Computed values

ZnAlPSe (space group R3m) by DFT (PBEsol) => elastic stiffness constant C$_{13}$ 42.50 GPa, elastic stiffness constant C$_{33}$ 143.1 GPa, elastic stiffness constant C$_{44}$ 32.65 GPa, ν (Hill average) 0.288, longitudinal wave speed c$_{L}$ in a polycrystal 5.638 km/s, v$_{t}$ (polycrystal) 3.076 km/s
tetragonal Pt$_{2}$AgCu$_{5}$ (space group I4/mmm) by DFT-LDA => average DOS within approximately ±0.2 eV of the Fermi level 0.375 states/eV per atom
R-niobium pentoxide by r2SCAN meta-GGA => a-axis lattice constant 12.90 Å, lattice parameter b 3.824 Å, unit-cell edge length c 3.982 Å, mass density 4.496 g/cm3, interaxial angle β in the conventional cell 90.70 deg, distance from oxygen to the furthest atom in its first coordination sphere 2.199 Å; vs experiment: Nb2O5 (phase not stated): density 4.47 g/cm³ (theoretical (fully dense))
orthorhombic HfTaNbAl$_{9}$ (space group Fmm2) by GAM => average DOS within approximately ±0.4 eV of the Fermi level 0.243 states/eV per atom
trigonal CrHfAs$_{2}$ (space group P$\bar{3}$m1), +2% (0001) biaxial strain, out-of-plane dimension fixed by DFT (PBEsol) => net magnetic moment μ 0.00 Bohr magnetons per atom
Ti2NiAg (space group Fm-3m) by SCAN (remark: doubtful: it includes the strain energy of another functional's geometry) => ΔE$_{f}$ -0.04 eV/atom
tetragonal Mg$_{2}$PtAg (space group P4/mmm) by r2SCAN meta-GGA => ρ$_{0λ}$ along c 9.129 10⁻¹⁶ Ω m²
Pt2SeS (space group Fmmm) by DFT (PBEsol) (remark: without LO-TO splitting) => highest optical phonon frequency at Γ 400 1/cm
In5N2As3 (space group R3m), at 3 GPa by AM05 => average DOS within approximately ±0.2 eV of the Fermi level 0.100 states/eV per atom
trigonal HfTi$_{2}$SiC$_{4}$ (space group P3m1), -0.8% biaxial strain parallel to (0001) by PBEsol+DMFT => max. long-lived d moment (PM state) 0.000 μB, largest instantaneous d-shell moment m$_{inst}$ 1.477 μB
tetragonal CaPbO$_{2}$S (space group P4mm) by r2SCAN meta-GGA => ΔE$_{f}$ -1.69 eV/atom
ZnAl2SnO6 (space group P-3m1) by MACE-MPA-0+D3(BJ) (machine-learned potential) => cell volume per atom 11.2 Å³ per atom
trigonal Hf$_{2}$CN$_{4}$ (space group P$\bar{3}$m1), +2% uniaxial deformation along [0001] by PET-OMat-S (machine-learned potential) => strain-induced change in total energy 4.177 meV per atom, σ (uniaxial, tension positive) 5.317 GPa
monoclinic SrGdO$_{4}$ (space group Cm), in the unit cell of SrLaO$_{4}$ by HSE06 hybrid DFT => largest on-site spin moment 6.900 μB
orthorhombic La$_{2}$AlGa (space group Amm2) by MS0 => cell volume per atom 28.3 Å³ per atom
BaSrW2O8 (space group I-4m2) by LDA+U => bulk elastic modulus 71 GPa
Li2ScTlS2Se2 (space group P1), -1.5% uniaxial strain along [010] by DFT (PBEsol) (remark: without LO-TO splitting) => highest optical phonon frequency at Γ 368 1/cm
rhombohedral Ti$_{2}$CrN (space group R$\bar{3}$m) by r2SCAN meta-GGA => mass density 5.271 g/cm3, avg. NN distance r$_{NN}$ 2.258 Å, a-axis lattice constant 2.926 Å, unit-cell edge length c 20.62 Å, ⟨d$_{NN}$⟩ (Ti site, 3-fold coordination) 2.080 Å
NiAs-type titanium monosulfide by HSE06 hybrid DFT => cell volume per atom 14.4 Å³ per atom; vs experiment: volume 15.18 Å³/atom (diffraction)
BaSr3H4N4 (space group Imm2) by DD-r²SCANH+SOC => computed minimum vertical band gap 3.300 eV
monoclinic Mg$_{2}$CdHgZn$_{2}$Te$_{6}$ (space group P2) by r²SCAN-L => computed minimum vertical band gap 0.862 eV
zinc-blende manganese mononitride (space group F$\bar{4}$3m) by HISS => cell volume per atom 9.7 Å³ per atom
TaMo2WN4 (space group Amm2) by DFT-LDA (remark: doubtful: it includes the strain energy of another functional's geometry) => formation energy referenced to the P$\bar{6}$m2 phases of Mo$_{3}$WN$_{4}$ and Ta$_{3}$WN$_{4}$ -4.969 meV per atom
Ba2SrNa (space group F-43m) by rev-vdW-DF2 (remark: doubtful) => mean carrier speed at the Fermi energy 2.459 10⁵ m/s